First-principles data

cubic CaYAgAl (F-43m, cubic) was studied in r2SCAN meta-GGA, where its mean atomic volume equals 24.5 Å³/atom. tetragonal TiCuSiP (P4/nmm, tetragonal) was studied in r2SCAN meta-GGA, where its mean atomic volume equals 13.6 Å³/atom. Within r2SCAN+U, monoclinic TlCu(SeO4)(OH) (P2_1/m, monoclinic) is found to have a mean atomic volume of 13.7 Å³/atom. In experiments on it, the volume is 13.69 Å³/atom (diffraction). rhombohedral Na3PmCl6 (R3, rhombohedral) was studied in r2SCAN+rVV10, where its mean atomic volume equals 26.1 Å³/atom. Within r2SCAN+U, Mn7Fe(PO4)12 (P1) is found to have a mean atomic volume of 11.4 Å³/atom. orthorhombic Hf2ZrCo (Cmcm, orthorhombic) was studied in r2SCAN meta-GGA, where its mean atomic volume equals 19.5 Å³/atom. Within r2SCAN+rVV10, CaYAgSe3 (P21/m) is found to have a mean atomic volume of 24.5 Å³/atom. triclinic Ba2Ag2CuMgF14 (P-1, triclinic) was studied in r2SCAN+U, where its mean atomic volume equals 13.7 Å³/atom. BaZnAs2 (Cmcm) was studied in r2SCAN+rVV10, where its mean atomic volume equals 24.1 Å³/atom. blödite-type Na2Fe(SO4)2·4H2O was studied in r2SCAN+U, where its mean atomic volume equals 9.9 Å³/atom. Within r2SCAN+rVV10, trigonal Ac2HgO2S2 (P-3m1, trigonal) is found to have a mean atomic volume of 25.6 Å³/atom. Within r2SCAN meta-GGA, Ni7Al (Fm-3m) is found to have a mean atomic volume of 10.8 Å³/atom.